{"formula": "ordered Mg0.5Zn0.5Se", "sg": "R3m", "xc": "LDA", "static εr": 9}
{"formula": "wurtzite GaP", "sg": "P63mc", "case": "-0.75% biaxial strain in the (0001) plane", "lab value": "unstrained GaP (cubic, F-43m): static permittivity = 11.1", "xc": "r²SCAN", "static εr": 11}
{"formula": "tetragonal germanium dioxide", "lab value": "static permittivity = 14.5 (single crystal, in the basal plane, infrared reflectance)", "xc": "GGA-PBEsol", "static εr": 14}
{"formula": "columbite-type tin dioxide", "case": "-2.25% uniaxial strain along [100]", "lab value": "unstrained SnO2 (P42/mnm): static permittivity = 12.5", "xc": "GGA-PBEsol", "static εr": 13}
{"formula": "MgZnO2", "sg": "R3m", "xc": "GGA-PBEsol", "static εr": 8}
{"formula": "BaSrFeH6", "sg": "F-43m", "xc": "GGA-PBEsol", "remark": "doubtful", "static εr": 12}
{"formula": "Be4TeO7", "sg": "F-43m", "case": "at 6 GPa", "xc": "GGA-PBEsol", "static εr": 7}
{"formula": "Mg3HgO4", "sg": "Cmmm", "case": "-1.5% biaxial strain in the (100) plane", "xc": "GGA-PBE", "remark": "doubtful", "static εr": 22}
{"formula": "Sc2InN3", "sg": "Immm", "xc": "GGA-PBEsol", "static εr": 44}
{"formula": "CaAl2SnO6", "sg": "R-3", "case": "at 3 GPa", "xc": "GGA-PBEsol", "static εr": 9}
{"formula": "stishovite (SiO2)", "sg": "P42/mnm", "lab value": "SiO2 (amorphous, fused quartz): static permittivity = 3.78 (at 1 kHz)", "xc": "GGA-PBEsol", "static εr": 11}
{"formula": "CuInO2", "sg": "P63/mmc", "case": "on the lattice of CuGaO2", "xc": "GGA-PBEsol", "static εr": 9}
{"formula": "yttrium orthoaluminate", "sg": "R-3c", "case": "+0.5% biaxial strain in the (0001) plane", "lab value": "unstrained YAlO3 (Pnma): static permittivity = 15.7 (at 10 GHz)", "xc": "GGA-PBEsol", "static εr": 53}
{"formula": "ordered Cd0.5Zn0.5Ga2O4", "sg": "F-43m", "xc": "GGA-PBEsol", "static εr": 12}
{"formula": "Mg4GeSiO8", "sg": "P3m1", "xc": "GGA-PBEsol", "static εr": 8}
{"formula": "w-boron nitride", "sg": "P63mc", "case": "+2% uniaxial strain along [0001]", "lab value": "unstrained BN (phase not stated): static permittivity = 7.1 (298 K, from infrared measurement)", "xc": "PBE+D3(BJ)", "static εr": 7}
{"formula": "zinc blende Si0.5Ge0.5", "case": "+1.8% shear strain between [110] and [001]", "xc": "GGA-PBE", "remark": "doubtful", "static εr": 16}
{"formula": "YBi2O4Cl", "sg": "P4/mmm", "case": "+1.5% uniaxial strain along [001]", "xc": "GGA-PBE", "static εr": 31}
{"formula": "rubidium bromide", "sg": "Pm-3m", "case": "+4.5% shear strain between [001] and [110]", "lab value": "unstrained RbBr (Fm-3m): static permittivity = 5 (at 2 MHz)", "xc": "LDA", "static εr": 7}
{"formula": "ordered SnS1.75Se0.25", "sg": "R3m", "xc": "GGA-PBE", "remark": "doubtful", "static εr": 15}
{"formula": "Zn2SeS", "sg": "P3m1", "case": "-1% uniaxial strain along [11-20]", "xc": "r2SCAN+D3(BJ)-ATM", "static εr": 9}
{"formula": "rock-salt CaS", "sg": "Fm-3m", "lab value": "static permittivity = 9.3", "xc": "LDA", "static εr": 11}
{"formula": "ordered Mg0.75Zn0.25O", "sg": "Pmmm", "case": "-3% uniaxial strain along [100], other dimensions held", "xc": "GGA-PBEsol", "static εr": 12}
{"formula": "ordered Sc0.25Al0.25In0.5N", "sg": "P2/m", "case": "+2% biaxial strain in the (001) plane, other dimensions held", "xc": "GGA-PBE", "remark": "doubtful", "static εr": 121}